Calculated properties

Within DFT-PBEsol, WMoCrN3 (tungsten molybdenum chromium nitride) (R32) is found to have an a-axis lattice constant of 4.861 Å, a unit cell dimension c of 16.55 Å, a D_calc of 10.99 g/cm^3 and an average nearest-neighbor distance ⟨dNN⟩ of 2.108 Å.
Within DFT-PBEsol, AuInSn intermetallic (Amm2) is found to have a DOS within ~0.4 eV of EF of 0.375 states/eV per atom.
AlBSb2 (Pmma) was studied in DFT-HSE06, where its theoretical bandgap equals 0.00 eV.
Within DFT-r2SCAN, NaFeO2 (C2/m) (+2% uniaxial strain along [001], other dimensions held) (remark: doubtful) is found to have an energy relative to the unstrained structure of 2.318 meV/atom and a uniaxial stress (+ tensile, − compressive) of 3.852 GPa.
Within DFT (LDA), ordered Hf0.5Ti0.5Ge (Cmmm) is found to have a DOS within ~0.2 eV of EF of 0.474 states/eV per atom and a mean carrier speed at the Fermi energy of 3.719 10⁵ m/s.
Within DFT-PBEsol, ordered Hf0.5Zr0.5O2 (Pc) ((001) in-plane biaxial strain of -0.8%) is found to have an average electron effective mass of 1.72 mₑ.
Within GFN1-xTB (tight binding), a 2D form of Mo3Nb2VS12 (molybdenum niobium vanadium sulfide) is found to have a DOS within ~0.2 eV of EF of 0.819 states/eV per atom.
Ti4PtSi3 (Pm) (+3% uniaxial strain along [001]) was studied in DFT-PBE, where its volume equals 15.9 A^3/atom.
When unstrained SrF2 (Fm-3m) is measured, the volume is 15.54 Å³/atom (diffraction). Within PET-OMat-S (machine-learned potential), cubic SrF2 (Fm-3m) ((110) in-plane biaxial strain of +0.5%) is found to have a volume of 16.9 A^3/atom.
Within DFT (LDA), ReMoS2Te2 (P3m1) (+2% biaxial strain in (0001), no Poisson relaxation) is found to have a theoretical bandgap of 0.00 eV.
tetragonal PbTiO3 ((001) in-plane biaxial strain of +1.6%) was studied in MACE-MPA-0+D3(BJ) (machine-learned potential), where its energy relative to the unstrained structure equals 2.828 meV/atom and its mean in-plane stress (negative in compression) equals 2.471 GPa.
ordered Bi2S0.5Se0.5Te2 (C2/m) (under an applied pressure of 8 GPa) was studied in PBE+D3(BJ), where its a-axis lattice constant equals 18.89 Å, its cell parameter along the b axis equals 4.099 Å, its unit cell dimension c equals 7.098 Å, its D_calc equals 8.876 g/cm^3, its average nearest-neighbor distance ⟨dNN⟩ equals 2.934 Å and its distance from sulfur to the closest atom in its first coordination shell equals 2.901 Å.